Simulation summary

HSE06 run on orthorhombic TaNi (space group Pmma, no. 51) finished: density of states within about 0.4 eV of the Fermi energy = 0.706 states/eV per atom
r2SCAN run on tetragonal LiCuAl2S4 (space group I-4, no. 82) finished: atomic volume = 18.9 Å^3/atom
PBEsol run on tetragonal IrNi4 (space group I4/m, no. 87) finished: calculated VBM–CBM gap = 0.00 eV
PET-OMat-S (machine-learned potential) run on orthorhombic Zr3SiB (space group Cmcm, no. 63) finished: ΔEf = -0.65 eV per atom
r2SCAN run on monoclinic Zr2CoNiGe2 (space group P21/c, no. 14), superlattice, 2/2 stacking finished: atomic volume = 15.4 Å^3/atom
LDA run on monoclinic K2AlRhSeS3 (space group Cm, no. 8), superlattice, 1/1 stacking (remark: doubtful: it includes the strain energy of another functional's geometry) finished: ΔEf = -1.17 eV per atom
r2SCAN run on tetragonal LaCdSi (space group I41md, no. 109) finished: density of states within about 0.4 eV of the Fermi energy = 0.543 states/eV per atom
PBEsol run on hexagonal ordered Zr0.5Ti0.5Te (space group P-6m2, no. 187), superlattice, 3/3 stacking finished: reflectance (589 nm) = 46.24 %, RI at 589 nm = 3.647, extinction coefficient at 589 nm = 2.354, RI at 193 nm = 1.814, extinction coefficient at 193 nm = 2.358
r2SCAN run on tetragonal ordered TiFe2Al0.5Ga0.5 (space group P4/mmm, no. 123), superlattice, 1/1 stacking finished: atomic volume = 12.2 Å^3/atom
GFN1-xTB (tight binding) run on GeSi3 (space group I-42d) finished: atomic volume = 22.6 Å^3/atom
PBEsol run on rhombohedral ordered KTa0.5Nb0.5O3 (space group R3m, no. 160), superlattice, 2/2 stacking finished: median of the optical transition energies = 5.626 eV
PBEsol run on monoclinic LaScPd2InGa (space group P2/c, no. 13), superlattice, 2/2 stacking finished: ΔEf = -0.79 eV per atom
r2SCAN run on tetragonal MgAgHf2Zr2Pd2 (space group P4mm, no. 99), superlattice, 2/2 stacking finished: density of states within about 0.4 eV of the Fermi energy = 0.518 states/eV per atom
EAM (force field) run on D023 TiAl3 finished: atomic volume = 17.0 Å^3/atom
WC run on L12 CrPt3 (space group Pm-3m, no. 221) finished: total magnetic moment per atom = 0.69 Bohr magnetons per atom [experiment: saturation moment per atom = 0.545 μB (Cu3Au type, 0 K, ordered state)]
r2SCAN run on cubic ordered Ta0.5Nb0.5Co2 (space group F-43m, no. 216), superlattice, 1/1 stacking finished: ΔEf = -0.03 eV per atom
SG4 run on tetragonal ordered HgSn0.5Ge0.5As2 (space group I-4, no. 82) finished: ΔEf = 0.05 eV per atom
r2SCAN run on Pt2Ge2TeSe (space group P21), 4 + 4 superlattice finished: atomic volume = 19.7 Å^3/atom
PET-OMAD-S (machine-learned potential) run on Rb2InGaAs2H2 (space group P3m1), 1 + 1 superlattice finished: atomic volume = 24.2 Å^3/atom
PBEsol run on monoclinic MgMnMo2O8 (space group P2, no. 3), superlattice, 1/1 stacking (remark: doubtful) finished: conduction-band effective mass = 1.94 m_0
EAM (force field) run on tetragonal Ta2WFe (space group P4/mmm, no. 123) finished: single-crystal elastic constant C44 = 93.12 GPa, highest Gamma-point phonon wavenumber of the calculated cell = 213.9 cm^-1, Poisson's ratio from the Hill-averaged bulk and shear moduli = 0.318, longitudinal sound speed in the polycrystalline material = 4.202 km s⁻¹, polycrystalline transverse sound velocity = 2.172 km s⁻¹, Debye characteristic temperature from elastic data = 291.0 K
PBEsol+D3(BJ) run on 4H-SnS2 (remark: doubtful: it relaxed to a cell whose proportions differ from the given one's by over 8%) finished: atomic volume = 21.1 Å^3/atom
r2SCAN+D3(BJ) run on orthorhombic HfGe (space group Pnma, no. 62) finished: atomic volume = 17.9 Å^3/atom
PBEsol run on monoclinic ordered Zn0.5Cd0.5S0.25Se0.25Te0.5 (space group C2, no. 5), superlattice, 1/1 stacking finished: ΔEf = -0.50 eV per atom
HSE06 run on tetragonal AuInGeSe2S2 (space group P-4, no. 81), superlattice, 2/2 stacking finished: calculated VBM–CBM gap = 1.65 eV
PBEsol+DMFT run on cubic Cr2As (space group Fm-3m, no. 225) (remark: not the ground state) finished: max. long-lived d moment (PM state) = 2.773 Bohr magnetons, max. d-shell μ_inst = 3.220 Bohr magnetons
vdW-DF3-opt1 run on InS (space group Pnnm) (remark: doubtful: it relaxed to a cell whose proportions differ from the given one's by over 8%) finished: ΔEf = -0.63 eV per atom [experiment: formation enthalpy = -138.1 kJ/mol (298.15 K)]
r2SCAN run on hexagonal ScNbC2 (space group P63/mmc, no. 194) finished: atomic volume = 11.8 Å^3/atom
PBEsol run on orthorhombic ReAuGa2 (space group Pmma, no. 51) finished: atomic volume = 15.8 Å^3/atom
PET-OMat-S (machine-learned potential) run on orthorhombic GdScCu4 (space group Pmna, no. 53), superlattice, 2/2 stacking finished: bulk modulus B = 86 GPa
BLYP run on tetragonal MgHf2In (space group P4/mmm, no. 123) finished: density of states within about 0.4 eV of the Fermi energy = 0.841 states/eV per atom
rigid-ion Morse (force field) run on anatase-type SnO2 (space group I41/amd) finished: atomic volume = 13.2 Å^3/atom [experiment: SnO2 (P42/mnm): volume = 11.91 Å³/atom (diffraction)]